First-principles data

Na2AuCoO4 (Pm) (+2% biaxial strain in the (100) plane) was studied in DFT-HSE06, where its computed electronic band gap equals 3.59 eV.

C6H18BGaO (P21/c, No. 14) (at p = 2 GPa) was studied in HSE06+D3, where its computed direct band gap equals 7.188 eV and its mh* (harmonic average over directions) equals 3.422 m0.

Within HSE12, Co2Ru4Ni6Cu3 (C2/m) (-2.25% uniaxial strain along [010]) is found to have an electronic density of states near the Fermi level (within about 0.4 eV) of 0.347 states/eV per atom, a spin polarisation of the electronic states near the Fermi level of 1.95 % and a largest local magnetic moment (spin contribution) of 2.411 μ_B.

delafossite copper indium oxide ([1-100], [11-20] shear strain component = +4.5%) was studied in DFT-PBEsol (remark: doubtful), where its mh* (harmonic average over directions) equals 1.971 m0.

Within DFT-HSE06, chalcopyrite silver aluminum sulfide (I-42d, No. 122) (under biaxial strain of +2% in the (100) plane) is found to have a computed electronic band gap of 3.09 eV. Experimentally, unstrained AgAlS2 (I-42d) has a band gap of 3.13 eV (single crystal, room-temperature gap).

Within HSE06@PBE, HfOS (P213) (-3% uniaxial strain along [001]) is found to have a computed direct band gap of 4.737 eV.

Within DFT-HSE06, CaO6SeZr (P312, No. 149) (under biaxial strain of +0.8% in the (11-20) plane) (remark: doubtful) is found to have a mh* (harmonic average over directions) of 5.507 m0.

Within DFT-r2SCAN, GeMgO6Sc2 (P-6m2, No. 187) is found to have a computed electronic band gap of 1.93 eV.

Ag4EuMg2 (I4/mmm, No. 139) was studied in WC, where its reflectivity R(λ = 589 nm) equals 72.96 %, its index of refraction at 589 nm equals 1.285, its extinction coefficient κ (λ = 589 nm) equals 3.713, its index of refraction at 193 nm equals 0.907 and its extinction coefficient κ (λ = 193 nm) equals 1.337.

Within TPSS, Cd4PbS5 (R3m, No. 160) is found to have a me* of 0.25 m0.

Within DFT-PBEsol, CdPb5S2Se4 (P1, No. 1) (lattice parameters set to CdHg5S2Se4 values) is found to have a me* of 0.30 m0.

C10H10F6ClN2P (C2/m) was studied in HSE06+D3, where its mass per unit volume equals 1.607 g/cm3, its mean NN distance equals 1.251 Å, its a equals 12.87 Å, its length of lattice vector b equals 6.650 Å, its c-axis lattice parameter equals 8.383 Å and its conventional unit cell angle β equals 102.7 degrees.